Simulation summary

InAlP2 in P-4m2; GFN1-xTB (tight binding); mean atomic volume 23.7 A^3/atom
Li4Mg2SiSn in Cmm2, +2% uniaxial strain along [001]; PBEsol; mean atomic volume 17.4 A^3/atom
WNb₃O₈ in Immm, #71, uniaxial strain ε = -1.5% along [010]; PET-OMat-S (machine-learned potential); mean atomic volume 12.3 A^3/atom
AlSc₂N₃ in P3̄m1, #164, P3m1 ordering, 17% unlike pairs; MACE-MPA-0 (machine-learned potential); mean atomic volume 10.5 A^3/atom
tungsten disulfide in P6₃/mmc, #194, (0001) biaxial strain, ε = +2%; CHGNet 0.3.0+D3(BJ) (machine-learned potential); mean atomic volume 18.1 A^3/atom; vs measured: unstrained WS2 (P63/mmc): volume 17.68 Å³/atom (diffraction)
V3Ni in Pm-3n; PBE; mean atomic volume 12.7 A^3/atom
zinc tin nitride in P6̄m2, #187; PBE+D3(BJ); mean atomic volume 14.8 A^3/atom
Ba2SrZr2SnO9 in P3m1, -2% biaxial strain in the (0001) plane; MACE-MPA-0 (machine-learned potential); mean atomic volume 14.5 A^3/atom
SnSi6Ge7 in R3, +1.6% biaxial strain in the (0001) plane; GFN1-xTB (tight binding); mean atomic volume 24.2 A^3/atom
MoTiTe₄ in P6̄m2, #187, (0001) biaxial strain, ε = +2.4%; rVV10; mean atomic volume 28.5 A^3/atom
V₈NiMn₃O₁₆ in Cm, #8; PBE+U; mean atomic volume 11.6 A^3/atom
PtMnPbO₄ in Pbam, #55; PBE+U; mean atomic volume 14.4 A^3/atom
Co2Ni2GeSi3 in Pm, +0.8% biaxial strain in the (001) plane; GFN1-xTB (tight binding); mean atomic volume 13.0 A^3/atom
Pt3NiAl4 in R3, -0.5% biaxial strain in the (0001) plane; PET-OMAD-S (machine-learned potential); mean atomic volume 13.8 A^3/atom
rock-salt zirconium monoarsenide; rVV10; mean atomic volume 21.0 A^3/atom; vs measured: ZrAs (P63/mmc): volume 20.16 Å³/atom (diffraction)
RuCo2NiSi8 in C2/m, +1% biaxial strain in the (100) plane; PBEsol; mean atomic volume 13.3 A^3/atom
alpha-Zr in P63/mmc, +1% biaxial strain in the (10-10) plane; PBE; mean atomic volume 23.7 A^3/atom; vs measured: unstrained Zr (P63/mmc): volume 23.28 Å³/atom (diffraction)
beta-copper(I) chloride, (0001) biaxial strain, ε = -0.5%; PBE; mean atomic volume 20.0 A^3/atom; vs measured: unstrained CuCl (P63mc): volume 21.25 Å³/atom (diffraction)
HgCdS₂ in P3m1, #156; PBEsol; mean atomic volume 25.2 A^3/atom
Al₁₁Ta₂Ti₃ in P4mm, #99; PBE; mean atomic volume 16.0 A^3/atom
Ru3Ni5Ge2Si2 in P3m1, +1.6% biaxial strain in the (0001) plane; PBEsol; mean atomic volume 12.1 A^3/atom
anti-Ruddlesden–Popper Ca4As2O in I4/mmm; LDA; mean atomic volume 21.6 A^3/atom
LiK₅Se₃ in P6̄2m, #189, pressurized to 2 GPa; LDA; mean atomic volume 28.4 A^3/atom
calcite-type strontium carbonate; PBEsol+D3; mean atomic volume 14.1 A^3/atom; vs measured: SrCO3 (Pnma): volume 12.84 Å³/atom (diffraction)
Ge₃N₂O₃ in Cmc2₁, #36; WC; mean atomic volume 11.2 A^3/atom
PbSi₃C₂Ge₂ in P3m1, #156; GFN1-xTB (tight binding); mean atomic volume 17.3 A^3/atom
GaIn₂BiO₆ in R3, #146; MACE-MPA-0 (machine-learned potential); mean atomic volume 13.3 A^3/atom
molybdenum borocarbide in I4̄m2, #119; PBEsol; mean atomic volume 9.9 A^3/atom
SnSi₅C₆ in P3m1, #156; PET-OMat-S (machine-learned potential); mean atomic volume 11.4 A^3/atom
Pt2LaZn in P4/mmm; r2SCAN; mean atomic volume 19.2 A^3/atom
NiCo₂Si₆ in Immm, #71; optB88-vdW; mean atomic volume 13.0 A^3/atom
NbZrPb₂O₆ in P4/mmm, #123, uniaxial strain ε = +3% along [110]; WC; mean atomic volume 13.9 A^3/atom